{"compound": "Al2AsN", "space_group": "Cm", "system": "(010) surface, 8.9 Å film", "method": "DFT-LDA", "VBM depth below vacuum [eV]": 4.53}
{"compound": "In2GaSe3", "space_group": "P1", "method": "r2SCAN+D3(BJ)", "harmonic mean of the directional hole effective masses [m_0]": 0.255}
{"compound": "ε-ZrH2", "space_group": "I4/mmm, no. 139", "method": "r2SCAN meta-GGA", "unit-cell edge length a [Å]": 3.522, "unit-cell edge length c [Å]": 4.430, "lab value": "a = 3.527, c = 4.476 Å (body-centred tetragonal, X-ray diffraction)"}
{"compound": "B2Te5(100) surface", "space_group": "I4/m, no. 87", "system": "d_slab = 7.6 Å", "method": "r2SCAN meta-GGA", "E_vac − E_CBM [eV]": 4.06}
{"compound": "TaNbCTe", "space_group": "Imm2, no. 44", "method": "vdW-DF-cx", "Fermi-surface average of v_F [10⁵ m/s]": 3.594}
{"compound": "B20 RuGe", "system": "Si_Ge center, 1-in-16 replacement", "method": "DFT (PBEsol)", "unit-cell edge length a [Å]": 4.822, "average bond length at the dopant site (13 nearest neighbors) [Å]": 2.759, "atomic volume change ΔΩ/Ω_0 [%]": -0.483}
{"compound": "TiVSi4", "space_group": "C2, no. 5", "method": "rev-vdW-DF2", "density of electronic states g(E) within roughly 0.4 eV on either side of the Fermi level [states/eV per atom]": 0.478}
{"compound": "W2SnS6", "space_group": "P3m1, no. 156", "method": "PBE+D3(BJ)", "unit-cell edge length a [Å]": 3.293, "unit-cell edge length c [Å]": 18.00}
{"compound": "ZrTiO4", "space_group": "I4_1/a, no. 88", "method": "DFT (PBE)", "remark": "doubtful: it includes the strain energy of another functional's geometry", "ΔH_f [eV per atom]": -3.22, "lab value": "ZrTiO4 (Pbcn): formation enthalpy -2024.1 kJ/mol (298 K)"}
{"compound": "PtSeTe", "space_group": "P3m1, no. 156", "system": "V_Se^{0} center, 27 atoms per supercell, pure elements as reference", "method": "DFT (PBE)", "remark": "doubtful: it includes the strain energy of another functional's geometry", "formation energy [eV]": 1.44}
{"compound": "Ga2Al2SbAs3", "space_group": "Fmm2, no. 42", "method": "r2SCAN meta-GGA", "remark": "doubtful: it includes the strain energy of another functional's geometry", "mixing enthalpy with respect to P-4m2 GaAlSb2 and P-4m2 GaAlAs2 [meV/atom]": 20.04}
{"compound": "B1 KCl", "system": "Se_Cl center, 1-in-16 replacement", "method": "DFT (PBE)", "total magnetic moment per cell [μB]": 1}
{"compound": "tiemannite (HgSe)", "system": "(110) facet, d_slab = 8.7 Å", "method": "SCAN", "theoretical lowest direct band-gap energy E_dir [eV]": 0.707, "lab value": "bulk HgSe (F-43m): band gap 0.0 eV (zero-gap material)"}
{"compound": "Rh2O3(II)-type Al2O3", "system": "Li_i^{0} center, periodic cell with 40 atoms", "method": "r2SCAN meta-GGA", "theoretical maximum gap around the Fermi energy [eV]": 6.122, "theoretical electronic gap between occupied and empty levels [eV]": 0.000, "lab value": "undoped Al2O3 (hR10, R-3c): band gap 8.7 eV (ceramic, >99% purity)"}
{"compound": "Al4PSbAs2", "space_group": "I-4", "system": "neutral As vacancy (site 1 of 2), 32-atom cell, from the pure elements", "method": "AM05", "remark": "doubtful: it includes the strain energy of another functional's geometry", "formation energy [eV]": 3.71}
{"compound": "PdAs2", "space_group": "C2/c", "system": "(001) surface, 5.3 Å film", "method": "DFT (PBE)", "remark": "doubtful: it includes the strain energy of another functional's geometry", "specific surface energy [J m-2]": 0.91}
{"compound": "Nb2C(10-10) surface", "space_group": "P-3m1, no. 164", "system": "d_slab = 13.6 Å", "method": "PET-OMat-S (machine-learned potential)", "specific surface energy [J m-2]": 2.76}
{"compound": "SnSSe", "space_group": "Pm, no. 6", "system": "2D sheet, 1 ML", "method": "PBE+D3(BJ)", "remark": "doubtful", "average electron effective mass [m_0]": 0.35}
{"compound": "GaAl2As3", "space_group": "P3m1, no. 156", "system": "As_Al^{0} center (site 2 of 2), 24 atoms per supercell, pure elements as reference", "method": "rSCAN", "remark": "doubtful: it includes the strain energy of another functional's geometry", "formation energy [eV]": 2.70}
{"compound": "Ni2SiGe(010) surface", "space_group": "Pmc2_1, no. 26", "system": "d_slab = 17.3 Å", "method": "r2SCAN meta-GGA", "density of electronic states g(E) within roughly 0.2 eV on either side of the Fermi level [states/eV per atom]": 0.418}
{"compound": "Ga8Te2Se3S3", "space_group": "P3m1", "method": "PET-OMat-S+D3(BJ) (machine-learned potential)", "remark": "doubtful: the cell and its end members may not have kept one structure", "mixing enthalpy with respect to P3m1 Ga4TeSe3 and P3m1 Ga4TeS3 [meV/atom]": 6.031}
{"compound": "TiO2-II", "space_group": "Pbcn", "system": "neutral He interstitial, 24-atom cell", "method": "r2SCAN+rVV10", "theoretical maximum gap around the Fermi energy [eV]": 2.965, "theoretical electronic gap between occupied and empty levels [eV]": 2.965, "lab value": "TiO2 (Pbcn): band gap 3.18 eV (powder, nanostructure, valence-loss EELS and UV-VIS diffuse reflectance)"}
{"compound": "In2AlP2As", "space_group": "P3m1, no. 156", "system": "Zn_Al center, at a (0001) biaxial strain of +1.5% (ordered structure's axes), site fraction 1/4", "method": "DFT (PBE)", "unit-cell edge length a [Å]": 4.224, "unit-cell edge length c [Å]": 10.04, "average bond length at the dopant site (4 nearest neighbors) [Å]": 2.496, "atomic volume change ΔΩ/Ω_0 [%]": -0.334}
{"compound": "β-AgMgSb", "space_group": "P4/nmm, no. 129", "method": "DFT (PBE)", "unit-cell edge length a [Å]": 4.452, "unit-cell edge length c [Å]": 6.903}